Calculated properties

HSEsol gives pyrite-type OsTe<sub>2</sub> a calculated minimum vertical gap between the valence and conduction bands of 0.59 eV.
PBE0 gives PRbSe<sub>6</sub> in Pca2<sub>1</sub> (geometry from r2SCAN plus rVV10 nonlocal correlation) a calculated bandgap energy of 3.35 eV.
PBE gives Nb3Br8 in R-3m (remark: the highest polar mode's) a transverse optical phonon frequency at the Γ point of 291 1/cm.
SCAN predicts that hexagonal La<sub>2</sub>O<sub>3</sub> in P-3m1 has a formation enthalpy of -3.73 eV per atom. Experimentally, it has a formation enthalpy of -1793.7 kJ/mol (A-type hexagonal).
HSE06+D3 predicts that scheelite-type NaIO4 in I41/a has a calculated minimum vertical gap between the valence and conduction bands of 4.08 eV.
HSE06+D3 predicts that L12 Fe<sub>3</sub>Pt in Pm-3m has a Fe spin magnetic moment m<sub>s</sub> of 3.31 Bohr magnetons and a Pt spin magnetic moment m<sub>s</sub> of 0.29 Bohr magnetons. When it is measured, the ordered moment is 2.7 μB (for Fe) and the ordered moment is 0.5 μB (ordered fcc, for Pt).
HISS gives B<sub>3</sub>Cd<sub>4</sub>O<sub>10</sub>Y in Cm (structure relaxed at the r²SCAN level) a calculated bandgap energy of 4.69 eV.
HSEsol predicts that inverse spinel In<sub>2</sub>MgS<sub>4</sub> in Imma has a cell parameter a of 7.594 Å, a cell length b of 7.498 Å and a c of 10.622 Å.
r²SCAN+U with independent particles and G0W0's gap, at 589 nm predicts that spinel CoCr<sub>2</sub>O<sub>4</sub> in Fd-3m (DFT+U geometry obtained with the r2SCAN functional) has a refractive index of 2.41 and a refractive index anisotropy (Δn) of 0.000.
r²SCAN-L gives PdSe in P42/mbc a calculated bandgap energy of 0.27 eV. As measured, PdSe (P42/m) has a band gap of 0.2 eV (thermal gap).
HSEsol gives RhSi in P21/c a calculated bandgap energy of 0.00 eV.
optB86b-vdW predicts that GaTe<sub>2</sub>Tl in I4/mcm has a cell parameter a of 8.445 Å and a c of 6.876 Å. In experiments on it, a = 8.429 Å.
PBEsol predicts that alpha′-NaO<sub>5</sub>V<sub>2</sub> (DFT+U geometry obtained with the r2SCAN functional) (remark: on the structure from r²SCAN+U, of the electrons alone, at long wavelengths) has a refractive index of 2.78 and a refractive index anisotropy (Δn) of 1.28.
BEEF-vdW gives C15 LaPt<sub>2</sub> in Fd-3m a formation enthalpy of -1.07 eV per atom.
revTPSS predicts that CuHg(SeO3)2 in P21/c has a Cu spin magnetic moment m<sub>s</sub> of 0.63 Bohr magnetons.
vdW-DF2 gives pyrite-type RhSe<sub>2</sub> a Rh spin magnetic moment m<sub>s</sub> of 0.00 Bohr magnetons.
B3LYP gives K<sub>2</sub>S<sub>5</sub>Sn<sub>2</sub> in C2/c (geometry from r2SCAN plus rVV10 nonlocal correlation) a calculated bandgap energy of 2.68 eV. Experimentally, it has a band gap of 2.36 eV (monoclinic).
r²SCAN+U gives Bi3FeMo2O12 in C2/c a volume per atom of 13.8 Å³ per atom.
PBE0 predicts that auricupride (AuCu<sub>3</sub>) has a volume per atom of 13.4 Å³ per atom. As measured, AuCu3 (Pm-3m) has a volume of 13.08 Å³/atom (diffraction).
PBEsol gives benitoite (BaO<sub>9</sub>Si<sub>3</sub>Ti) a volume per atom of 13.3 Å³ per atom. Experimentally, BaO9Si3Ti (P-6c2) has a volume of 13.31 Å³/atom (diffraction).
LAK predicts that Mg3Al2Si3O12 in Ia-3d has a formation enthalpy of -3.09 eV per atom. In experiments on Mg3Al2Si3O12 (Ia-3d), the formation enthalpy is -6286.5 kJ/mol (pyrope, 298 K).
revTPSS gives BaMn2Sb2 in I4/mmm (remark: in its own antiferromagnetic order) a net magnetization of 0.00 μB per atom.
revPBE+D3 predicts that rock-salt BaSe in Fm-3m has a bulk modulus B<sub>0</sub> of 38 GPa. When BaSe (Fm-3m) is measured, the bulk modulus is 43.4 GPa.
LDA predicts that B<sub>4</sub>Li<sub>2</sub>O<sub>7</sub> in I4<sub>1</sub>cd has an orientation-averaged shear modulus G of 45.2 GPa, an orientation-averaged Young's modulus of 99.2 GPa, an orientation-averaged Poisson's ratio of 0.0965, a C<sub>11</sub> of 132 GPa, a C<sub>12</sub> of -6.4 GPa and a C<sub>13</sub> of 24.2 GPa. In the lab, B4Li2O7 (I41cd) shows a C11 of 135 GPa (single crystal, constant electric field), a C12 of 1.5 GPa (tetragonal) and a C13 of 33.5 GPa (tetragonal (4mm), single crystal).